Compound & Symmetry & Case & Theory & Remark & Atomic volume [Å^3/atom] & expt. \\
\hline
AsSAt & P2$_1$/m & - & DFT (LDA) & - & 28.9 & - \\
ScAl5N6 & P3m1 & -3% biaxial strain in the (0001) plane & DFT-PBEsol & - & 10.6 & - \\
BaPb2F6 & Immm & at 2.5 GPa & DFT-PBEsol & - & 17.2 & - \\
SrMgF4 & I41/a & - & PET-MAD-S 1.6+D3(BJ) (machine-learned potential) & - & 14.0 & SrMgF4 (P21): volume 13.31 Å³/atom (298 K, diffraction) \\
Th$_3$P$_4$ & R$\bar{3}$m & - & optB86b-vdW & doubtful: it relaxed to a cell whose proportions differ from the given one's by over 8% & 25.4 & Th3P4 (I-43d): volume 22.72 Å³/atom (diffraction) \\
La2Ir3Ge & R-3m & - & DFT-PBEsol & - & 18.6 & - \\
cubic CsK$_2$Sb & - & - & PET-OMAD-S (machine-learned potential) & - & 38.9 & - \\
ordered In$_{0.375}$Al$_{0.625}$P$_{0.75}$Sb$_{0.25}$ & R3m & - & DFT (r2SCAN) & - & 24.5 & - \\
ordered Cd$_{0.2}$Hg$_{0.8}$S$_{0.2}$Te$_{0.8}$ & Imm2 & - & SOGGA & - & 32.1 & - \\
ordered Ba$_{0.8}$Ca$_{0.2}$Se & R$\bar{3}$m & - & DFT (r2SCAN) & - & 34.5 & - \\
ordered Cd$_{0.25}$Zn$_{0.75}$S$_{0.75}$Te$_{0.25}$ & P3m1 & - & DFT (r2SCAN) & - & 23.2 & - \\
NiAlCu$_2$ & I$\bar{4}$m2 & - & MACE-MPA-0 (machine-learned potential) & - & 12.0 & - \\
ZrVBr$_6$ & P$\bar{3}$1m & at 4.5 gigapascals & vdW-DF2 & - & 27.3 & - \\
ZnMoO4 & I41/a & at 8 GPa & hybrid DFT (HSE06) & - & 10.4 & ZnMoO4 (P-1) at ambient pressure: volume 14.27 Å³/atom (diffraction) \\
AgHg$_2$InSe$_2$S$_2$ & Cm & - & PET-MAD-S 1.6 (machine-learned potential) & - & 27.1 & - \\
La2Ti2O7 & C2/m & - & DFT-PBEsol & - & 16.2 & La2Ti2O7 (P21): volume 12.65 Å³/atom (diffraction) \\
AlGaTe$_3$ & Cc & under biaxial strain of -1% in the (100) plane & DFT-PBEsol & - & 30.5 & - \\
AsPO$_2$F$_6$ & P$\bar{1}$ & - & HSE06+D3(BJ) & - & 13.4 & - \\
ordered SrSn$_2$Sb$_{1.5}$As$_{0.5}$ & Cm & - & hybrid DFT (HSE06) & - & 31.5 & - \\
KAlSi & P$\bar{6}$m2 & - & DFT (r2SCAN) & doubtful: two programs disagree under PBEsol & 28.4 & - \\
ordered Mg$_{0.5}$Hg$_{0.5}$S & P$\bar{4}$m2 & at 1 gigapascals & DFT-PBEsol & - & 23.5 & - \\
Sc$_2$LuAlO$_6$ & R$\bar{3}$ & - & PET-OMat-S (machine-learned potential) & - & 11.7 & - \\
CuAsS & P-3m1 & -2.4% biaxial strain in the (10-10) plane & DFT (LDA) & - & 18.1 & unstrained CuAsS (Pnma): volume 19.35 Å³/atom (298 K, diffraction) \\
LaZrBiO6 & P312 & - & SCAN & - & 15.2 & - \\
InSiTe2S & C2 & at 0.5 GPa & PET-OMat-S+D3(BJ) (machine-learned potential) & - & 27.1 & - \\
Sc$_3$ZnN & Pm$\bar{3}$m & - & hybrid DFT (HSE06) & - & 16.9 & - \\
Ni$_2$Ga & I4/mcm & at 8 gigapascals & r²SCAN+SOC & - & 11.5 & - \\
AgMnO$_2$ & C2/m & under biaxial strain of +2% in the (100) plane & hybrid DFT (HSE06) & not the ground state & 12.9 & - \\
WAg$_2$Ni & Pmmm & - & DFT (LDA) & - & 14.4 & - \\
zincblende Sn$_{0.5}$Ge$_{0.5}$ & - & at 0.5 gigapascals & GFN1-xTB (tight binding) & - & 28.1 & - \\
YZnGa & P6$_3$mc & at 8 gigapascals & PET-OMAD-S (machine-learned potential) & - & 17.7 & - \\
MgYSn$_2$ & I4/mmm & - & r²SCAN+D3(BJ)+SOC & - & 24.0 & - \\